First-principles data

compound	space group	case	functional	remark	result	experiment
ordered InP0.4As0.2Sb0.4	Cm	neutral vacancy on the In sublattice (V_In) (next to 1 P and 3 Sb), 30-site supercell, all Δμ = 0 relative to the elemental phases	r²SCAN	doubtful	formation enthalpy 2.38 eV	-
cubic potassium silicofluoride	Fm-3m	neutral H interstitial (H_i), 36-atom host supercell	r²SCAN	-	theoretical largest energy gap near the Fermi level 4.692 eV; theoretical electronic gap between occupied and empty levels 4.692 eV	undoped K2SiF6 (Fm-3m): optical gap 9.6 eV (powder, 7.3 K, exciton peak in synchrotron VUV luminescence excitation spectrum)
molybdenum monoboride(110) surface	I41/amd	4.4 Å thick film	DFT-LDA	-	density of electronic states g(E) within roughly 0.4 eV on either side of the Fermi level 0.510 states/eV per atom	-
Pt5Au3Ag2	P1	-	r²SCAN	doubtful: it includes the strain energy of another functional's geometry	E_mix (ref. Au4Ag and Pt4Ag, both C2/m) 33.59 meV per atom	-
In2GaAs3(010) surface	Imm2	12.6 Å thick film	HSE	-	VBM depth below vacuum 5.15 eV	-
Sc2Ni2Sn	P4/mbm	-	r²SCAN	-	density of electronic states g(E) within roughly 0.2 eV on either side of the Fermi level 0.629 states/eV per atom	-
ordered Ge0.5SiSn0.5C	P3m1	-	PBE+D3(BJ)	doubtful: it includes the strain energy of another functional's geometry	enthalpy of formation 0.41 eV/atom	-
MoNiSi	-	thin film exposing the (110) face, ~10 Å thick, indexed on the ordered crystal's axes, outermost Mo replaced by Nb	GGA-PBE	-	mean nearest-neighbour distance 2.375 Å; thickness t measured between outermost atomic centres 8.085 Å; distance from a substituted site to the nearest host atom in the film 2.374 Å	-
PbSiGe18	Pm	-	GGA-PBEsol	-	calculated density 5.460 g/cm^3; mean nearest-neighbour distance 2.456 Å; unit cell dimension a 7.024 Å; unit-cell edge length b 4.041 Å; unit cell dimension c 16.70 Å; β (conventional cell) 98.21 deg	-
AlRhTa2O8	Imm2	-	GGA-PBEsol	-	mean Al–neighbor distance (6 nearest neighbors) 1.919 Å	-
anti-NiAs-type niobium mononitride	-	Ti at the Nb position (Ti_Nb), 5.56% Ti-doped	GGA-PBE	-	unit cell dimension a 2.981 Å; unit cell dimension c 5.546 Å; mean dopant-site bond length (CN = 6) 2.201 Å; ΔV/V (per-atom volumes) -0.579 %	-
hcp elemental silver(0001) surface	P63/mmc	9.5 Å thick film	GGA-PBE	doubtful: it includes the strain energy of another functional's geometry	surface energy 0.70 J/m2	Ag (Fm-3m): mean surface energy 1.13 J/m²
BaSr2O3(10-10) surface	P-3m1	12.8 Å thick film	GGA-PBE	doubtful: it includes the strain energy of another functional's geometry	surface energy 1.32 J/m2	-
hexagonal rhenium diboride(10-10) surface	P63/mmc	10.1 Å thick film	GGA-PBE	-	surface energy 3.20 J/m2	-
3R-tungsten disulphide	R3m	two-dimensional crystal, 1 layer thick	HSE	-	theoretical bandgap energy 2.42 eV	WS2 (R3m): optical gap 1.95 eV (film, 1 layer, 295 K, micro-photoluminescence peak)
Ru2PtNi	P3m1	(11-20) surface, 8.1 Å film	PET-OMat-S (machine-learned potential)	-	surface energy 2.58 J/m2	-
MnRuP2	Pmc21	(010) surface, 6.1 Å film	r2SCAN+rVV10	doubtful: it includes the strain energy of another functional's geometry	surface energy 2.58 J/m2	-
TiNbMn4	P63mc	-	GGA-PBEsol	doubtful: it includes the strain energy of another functional's geometry	enthalpy of formation -0.21 eV/atom	-
layered hexagonal aluminum nitride	P63/mmc	O at the N position (O_N), 1 out of 24	SevenNet-l3i5 (machine-learned potential)	-	substitution energy -1.10 eV	-
ordered InSe0.75S0.25	P3m1	-	HSE06@PBE	-	theoretical largest energy gap near the Fermi level 1.026 eV; theoretical electronic gap between occupied and empty levels 1.026 eV	-
HfZr2NbN4(11-20) surface	P-6m2	7.7 Å thick film	GGA-PBEsol	-	theoretical bandgap energy 0.00 eV	-
NbWS2Se2	P-6m2	neutral vacancy on the Se sublattice (V_Se), 24-site supercell, all Δμ = 0 relative to the elemental phases	PBE+D3(BJ)	-	formation enthalpy 2.42 eV	-
ordered W0.5Mo0.5Se2	Pmmn	two-dimensional crystal, 1 layer thick	HSE06@PBE	-	theoretical minimum direct band gap 2.009 eV	bulk W0.5Mo0.5Se2 (alloy, P63/mmc): smallest direct gap 1.6 eV (80 K, reflectance)
PdNiAg2(110) surface	Pmmm	6.9 Å thick film	PET-OMat-S (machine-learned potential)	-	surface energy 1.03 J/m2	-
CaCdNi5Zn5	P3m1	-	PBE+rVV10L	-	density of electronic states g(E) within roughly 0.4 eV on either side of the Fermi level 0.634 states/eV per atom	-
LiCuS(101) surface	P42/mmc	12.7 Å thick film	GGA-PBEsol	-	mean nearest-neighbour distance 2.311 Å; film thickness (nucleus to nucleus) 11.26 Å; shortest interatomic distance d_min 2.215 Å	-
B27 iron monoboride(001) surface	-	6.0 Å thick film	BLYP	doubtful: it includes the strain energy of another functional's geometry	surface energy 1.96 J/m2	-
Mg6As2BiSb	Fmm2	-	r²SCAN	-	theoretical largest energy gap near the Fermi level 0.540 eV; theoretical electronic gap between occupied and empty levels 0.540 eV	-
SrAl4	I4/mmm	(100) surface, 4.4 Å film	GGA-PBEsol	-	work function φ 3.78 eV	SrAl4 (body-centred tetragonal, I4/mmm): work function 3.05 eV (film, (001) face, UPS secondary electron cutoff)
W2Mo2SSe7	Pm	neutral Se vacancy (site 4 of 7), 24-atom cell, from the pure elements	r2SCAN+D3(BJ)	-	formation enthalpy 3.25 eV	-
TiMo3N4	P-6m2	Bi at the Mo position (Bi_Mo) (site 2 of 2), 1 out of 12	r²SCAN	-	density of electronic states g(E) within roughly 0.4 eV on either side of the Fermi level 0.402 states/eV per atom	-
ThSc	P4/mmm	-	DFT-LDA	doubtful	density of electronic states g(E) within roughly 0.4 eV on either side of the Fermi level 1.282 states/eV per atom	-